PET-MAD-S 1.6+D3(BJ) (machine-learned potential) predicts that ordered In0.5Ga1.5O3 [R3, #146] (-1.5% uniaxial strain parallel to [0001]) has an E_strained − E_unstrained of 1.895 meV atom⁻¹ and a uniaxial stress (+ tensile, − compressive) of -3.938 GPa.

PBE gives ordered Sn0.6Si0.4 [R3m, #160] a mass per unit volume of 4.629 g/cm3, an average nearest-neighbor distance of 2.621 angstrom, a length of lattice vector a of 4.355 angstrom, a unit-cell parameter c of 54.02 angstrom and a Sn-site bond length averaged over the 4 nearest neighbours of 2.747 angstrom.

MACE-MPA-0+D3(BJ) (machine-learned potential) gives Al2 La1 Lu1 O6 [R32, #155] a minimum optical phonon frequency ω_min at the Γ point (imaginary modes negative) of -107.1 cm^-1.

PBEsol gives ScTe [Fm-3m] an atomic volume of 24.3 Å^3/atom. In experiments on ScTe (P63/mmc), the volume is 24.71 Å³/atom (293 K, diffraction).

PBE+D3(BJ) gives Nb1 Se2 Ta2 Te4 [Cm, #8] (+1.5% uniaxial strain parallel to [001]) a theoretical VBM–CBM gap of 0.00 eV.

PBEsol predicts that a 2D slab of Ga4 In2 S3 Se3 (remark: doubtful) has an ionization potential of 6.02 eV.

PBE+D3 predicts that Pb3Si3N8 [R3] (remark: doubtful: the gap is so narrow that the bands may be inverted) has an average electron effective mass of 0.17 m_e.

HSE06 predicts that As2 B1 In3 P2 [Pm, #6] (remark: doubtful: the step to a band edge, which was taken from another method's bands, may not hold here) has a theoretical VBM–CBM gap of 0.00 eV.

MACE-MPA-0 (machine-learned potential) predicts that Ge2N2O [C2/m] has a compression modulus of 168 GPa.

HSE06@PBE predicts that ordered Cd0.5Zn0.5S [P-6m2, #187] has a theoretical smallest valence-to-conduction band gap at the same k-point of 1.304 eV.

r2SCAN+D3(BJ)-ATM predicts that Ba2BiNbO6 [P4/mmm] has a ΔHf of -2.59 eV/atom.

LDA (VWN) predicts that Mo1 S1 Te1 [R3m, #160] (-1.2% isotropic strain within the (0001) plane) has a theoretical smallest valence-to-conduction band gap at the same k-point of 1.142 eV.

MACE-MPA-0 (machine-learned potential) predicts that C2 Cu1 Fe1 O6 [R-3, #148] (cell parameters taken from MnFeC2O6) has an elastic constant C11 of 43.02 GPa, an elastic constant C12 of 177.2 GPa, an elastic constant C13 of 39.15 GPa, an elastic constant C33 of 108.2 GPa and an elastic constant C44 of -63.46 GPa.

PBE gives B3 MgS a ΔHf of -1.37 eV/atom. In the lab, MgS (Fm-3m) shows a formation enthalpy of -346 kJ/mol (298.15 K).

MACE-MPA-0 (machine-learned potential) predicts that O6 Pb1 Sr1 Zr2 [I-42m, #121] (-3% isotropic strain within the (001) plane) has an atomic volume of 14.0 Å^3/atom.

PBE predicts that C2 Nb1 Ta1 V1 [R3m, #160] (ε = +2.25% along [0001], all other strain components zero) has a DOS within ~0.2 eV of EF of 0.424 states/eV per atom, an E_strained − E_unstrained of 8.165 meV atom⁻¹ and a uniaxial stress (+ tensile, − compressive) of 9.441 GPa.

PET-OMAD-S (machine-learned potential) gives Mo1 N2 Zr1 [P-6m2, #187] (-0.5% isotropic strain within the (0001) plane) a minimum optical phonon frequency ω_min at the Γ point (imaginary modes negative) of 146.4 cm^-1.

GW (G₀W₀@LDA) gives 1T-HfS2 [P-3m1, #164] a theoretical VBM–CBM gap of 1.81 eV. Experimentally, HfS2 (P-3m1) has a band gap of 2.0 eV (1T layered).

LDA predicts that ordered Mg0.5Cd0.25Zn0.25Te [P3m1, #156] (P3m1 site ordering, fraction of unlike pairs = 40%) has an energy per atom referenced to the P3m1-ordered phase with 20% unlike pairs of 3.375 meV atom⁻¹.

rev-vdW-DF2 gives δ-MoN [P63mc] (+2% biaxial strain in the (0001) plane) a DOS within ~0.4 eV of EF of 0.382 states/eV per atom.

rev-vdW-DF2 gives As1 B1 [P6_3/mmc, #194] (under 3 GPa pressure) a G_VRH of 46.85 GPa, a Young's modulus (Voigt–Reuss–Hill average) of 118.0 GPa, an elastic constant C11 of 369.7 GPa, an elastic constant C12 of 128.7 GPa, an elastic constant C13 of 4.32 GPa and an elastic constant C33 of 53.37 GPa. In the lab, As1 B1 (cubic, F-43m) at ambient pressure shows a Young's modulus of 388 GPa (single crystal). In the lab, As1 B1 (zincblende, F-43m) at ambient pressure shows a shear modulus of 128 GPa (single crystal, averaged).

MEAM (force field) predicts that MnFeCo2 [P4/mmm] (remark: without LO-TO splitting) has a maximum zone-center phonon frequency (no LO-TO splitting) of 283 cm^-1.

r2SCAN predicts that C3 Si5 [P-43m, #215] (under 2 GPa pressure) has an atomic volume of 12.4 Å^3/atom.

PBE predicts that Zn3P2O8 [C2/c] (-1.2% uniaxial strain along [001]) (remark: doubtful) has a hole effective mass (harmonic mean over directions) of 3.402 m_e.